With DFT (r2SCAN), we obtain for sodium tantalate in #161 a calculated energy gap of 2.87 eV. In the lab, NaTaO3 (Pnma) shows an optical gap of 4.0 eV (at room temperature, from the onset of optical absorption).
Calculations on Rb2SnBrCl5 in I4mm with DFT (PBE) yield a V/N of 32.7 Å3/atom.
Calculations on a sheet of Bi2Te2Se with PBEsol+D3(BJ) (remark: doubtful) yield an E_vac − E_VBM of 5.88 eV.
Calculations on the (11-20) surface of Sr2PH in #156 (4.4 Å thick film) with DFT (PBEsol) yield an E_vac − E_VBM of 3.23 eV.